Calculated properties

## SrNi2O6 (P-31m, #162)
PET-OMat-S (machine-learned potential) results
remark: without LO-TO splitting
highest phonon wavenumber at q = 0 (without LO–TO splitting): 593 cm^-1

## ScAuHg (P4/mmm)
PBEsol results
remark: without LO-TO splitting
highest phonon wavenumber at q = 0 (without LO–TO splitting): 234 cm^-1

## ReMoPSb3 (Cm)
MACE-MPA-0 (machine-learned potential) results
remark: without LO-TO splitting
highest phonon wavenumber at q = 0 (without LO–TO splitting): 260 cm^-1

## Zr4N2O5 (I4cm, #108)
r2SCAN results
remark: without LO-TO splitting
highest phonon wavenumber at q = 0 (without LO–TO splitting): 762 cm^-1

## TiV2Co (Immm, #71)
PBEsol results
remark: without LO-TO splitting
highest phonon wavenumber at q = 0 (without LO–TO splitting): 314 cm^-1

## TaV4Mo (Cmmm, #65)
PBEsol results
remark: without LO-TO splitting
highest phonon wavenumber at q = 0 (without LO–TO splitting): 295 cm^-1

## C6H7NO3 (P2_1/m, #11)
rVV10 results
remark: without LO-TO splitting
highest phonon wavenumber at q = 0 (without LO–TO splitting): 3168 cm^-1

## C4H12Br4CuN2 (C2/c, #15), pressure: 9 GPa
SevenNet-0+D3(BJ) (machine-learned potential) results
remark: doubtful: it relaxed to a cell whose proportions differ from the given one's by over 8%; without LO-TO splitting
highest phonon wavenumber at q = 0 (without LO–TO splitting): 3124 cm^-1

## galena (lead monosulfide), +1% isotropic strain within the (110) plane
r2SCAN results
remark: without LO-TO splitting
highest phonon wavenumber at q = 0 (without LO–TO splitting): 50 cm^-1
measured: unstrained PbS (Fm-3m): highest zone-centre phonon 65 cm⁻¹ (at 300 K)

## LaPtSnSi (Cmcm)
PET-OMat-S (machine-learned potential) results
remark: without LO-TO splitting
highest phonon wavenumber at q = 0 (without LO–TO splitting): 320 cm^-1

## CaPdSb (P6_3/mmc, #194)
PET-OMat-S (machine-learned potential) results
remark: without LO-TO splitting
highest phonon wavenumber at q = 0 (without LO–TO splitting): 193 cm^-1

## WAu5Pd2 (Fmmm, #69)
MACE-MPA-0 (machine-learned potential) results
remark: without LO-TO splitting
highest phonon wavenumber at q = 0 (without LO–TO splitting): 166 cm^-1

## Ni2CuSn (Pmmn, #59)
PET-OMat-S (machine-learned potential) results
remark: without LO-TO splitting
highest phonon wavenumber at q = 0 (without LO–TO splitting): 242 cm^-1

## MgCu2SiSSe3 (Cm)
PET-MAD-S 1.6 (machine-learned potential) results
remark: without LO-TO splitting
highest phonon wavenumber at q = 0 (without LO–TO splitting): 446 cm^-1

## Fe5RhCu2 (I4/mmm, #139)
MACE-MPA-0 (machine-learned potential) results
remark: without LO-TO splitting
highest phonon wavenumber at q = 0 (without LO–TO splitting): 272 cm^-1

## Fe6Co2Pt3Ni (Amm2, #38)
SevenNet-l3i5 (machine-learned potential) results
remark: without LO-TO splitting
highest phonon wavenumber at q = 0 (without LO–TO splitting): 275 cm^-1